First-principles data

crystal, symmetry, case, experimental value, method, remark, result
Fe2Ni, P-3m1, -, -, WC, -, density of states within about 0.2 eV of the Fermi energy 0.996 states/eV per atom; Fermi-surface average of vF 2.945 10⁵ m/s; spin polarization around the Fermi energy -52.40 %; largest local spin magnetic moment μ_spin 2.527 μB
β-PbO2, P42/mnm, uniaxial strain ε = -2% along [001], unstrained PbO2 (P42/mnm): highest zone-centre phonon 653 cm⁻¹ (Raman), PW91, without LO-TO splitting, top zone-centre optical mode 572 1/cm